First-principles data

Calculations on LuAlB2O6 (C2/c, No. 15) with DD-RSH-CAM with spin-orbit coupling yield a calculated energy gap of 9.93 eV.

Calculations on LiSn2As2 (P-3m1, No. 164) with rev-vdW-DF2 yield an average volume per atom of 24.9 A^3/atom.

With DFT (PBEsol), we obtain for MnThN3 (Pm-3m, No. 221) a bulk modulus of 257 GPa.

Calculations on Ce3EuErN5 (P-3m1, No. 164) with r2SCAN meta-GGA (remark: 4f moments left out; the magnetic order is undecided) yield a magnetization M of 0.83 μB/atom.

Calculations on LiCuO2 (P21/c, No. 14) with r2SCAN+U yield an average volume per atom of 8.9 A^3/atom.

With r2SCAN meta-GGA, we obtain for Zn3Mo2N4 (P3m1) a mass density of 7.21 g/cm3, a ΔE vs. competing phases of 276 meV/atom, a cohesion energy of 3.98 eV per atom and a density of states at the Fermi energy of 0.20 per eV per atom.

Calculations on Bi2SiTe5 (P-1, No. 2) with r2SCAN+rVV10 yield a mass density of 6.57 g/cm3, a ΔE vs. competing phases of 37 meV/atom and a cohesion energy of 2.99 eV per atom.

With HSE06 hybrid DFT, we obtain for Co3AuO6 (P2/m, No. 10) a formation enthalpy of -0.89 eV per atom.

With r2SCAN+D4, we obtain for Sc2HPO (P3m1) a rigidity modulus of 80 GPa and an E-modulus of 198 GPa.

With r2SCAN meta-GGA, we obtain for Ti2Si5 (Pmmn) a magnetization M of 0.00 μB/atom.

Calculations on BaTiO (Cmcm, No. 63) with r2SCAN meta-GGA yield a largest site-resolved magnetic moment of 0.47 μB, a J_s of 0.01 T, a magnitude of the spin polarisation of the Fermi-level density of states of 5 % and an E(lowest non-FM order) − E(FM) of -6 meV per magnetic atom.

Calculations on CaFeIn3O4 (C2/m, No. 12) with r2SCAN meta-GGA yield a formation enthalpy of -1.68 eV per atom.

Calculations on Na6P4O10·4H2O (P-1, No. 2) with the RPA on the volume (on PBEsol's orbitals) yield a V_0 (RPA) of 11.31 A^3/atom.

Measurements on LaBiOSeS (P4/nmm) find a band gap of 0.5 eV (polycrystal, diffuse reflectance). With HSE06 with spin-orbit coupling, we obtain for LaBiOSeS (P4/nmm) a calculated energy gap of 0.42 eV.

With r2SCAN meta-GGA, we obtain for Na4CaSI4 (I4/mmm, No. 139) an average volume per atom of 30.8 A^3/atom.

Calculations on Zr5B3 (R-3m) with r2SCAN meta-GGA yield a mass density of 6.24 g/cm3, a ΔE vs. competing phases of 39 meV/atom, a cohesion energy of 6.44 eV per atom and a density of states at the Fermi energy of 0.44 per eV per atom.

With r2SCAN+rVV10, we obtain for Bi2TeSe5 (P-1, No. 2) a magnetization M of 0.00 μB/atom.

Calculations on Ag2Hg2GeO5 (C2, No. 5) with r2SCAN+rVV10 yield a formation enthalpy of -0.68 eV per atom.

Calculations on NiAs-type NiSb with r2SCAN+rVV10 yield a bulk modulus of 131 GPa.

With r2SCAN+U+rVV10, we obtain for Ni2SnRuO6 (Pmn21, No. 31) a formation enthalpy of -1.41 eV per atom.

With r2SCAN meta-GGA, we obtain for NbMnAuSnSi (Pm, No. 6) an average volume per atom of 17.7 A^3/atom.

Calculations on LiNbO3-type MnSnO3 with r2SCAN meta-GGA yield a magnetization M of 0.00 μB/atom.

Calculations on TcClF3 (I4mm, No. 107) with r2SCAN+rVV10 yield a largest site-resolved magnetic moment of 1.50 μB, a J_s of 0.00 T and an E(lowest non-FM order) − E(FM) of -77 meV per magnetic atom.

Calculations on Li2InAlGe2 (P-4m2, No. 115) with r2SCAN meta-GGA yield an average volume per atom of 19.3 A^3/atom.

Calculations on Hf10MnSb5(211) (I422, No. 97) with r2SCAN meta-GGA yield a surface energy of 1.66 J/m².

Calculations on SrMo2O7 (P-1, No. 2) with r2SCAN meta-GGA yield a formation enthalpy of -2.44 eV per atom.

With r2SCAN+rVV10, we obtain for LaGeP2 (P-1) a mass density of 4.79 g/cm3, a ΔE vs. competing phases of 116 meV/atom, a cohesion energy of 4.69 eV per atom and a density of states at the Fermi energy of 0.08 per eV per atom.

With r2SCAN+rVV10, we obtain for RuO3 (P-1, No. 2) (remark: the magnetic order is undecided) a magnetization M of 0.00 μB/atom.

With r2SCAN meta-GGA, we obtain for ZnFe2GeN4 (R-3m, No. 166) a formation enthalpy of 0.06 eV per atom.

With r2SCAN+rVV10, we obtain for NbAsS5 (P1, No. 1) a formation enthalpy of -0.57 eV per atom.

Calculations on TlGaO3 (R-3, No. 148) with r2SCAN meta-GGA yield a magnetization M of 0.00 μB/atom.

When Ti3O (P-31c) is measured, the volume is 13.72 Å³/atom (diffraction). With r2SCAN meta-GGA, we obtain for Ti3O (P63/mmc, No. 194) an average volume per atom of 13.4 A^3/atom.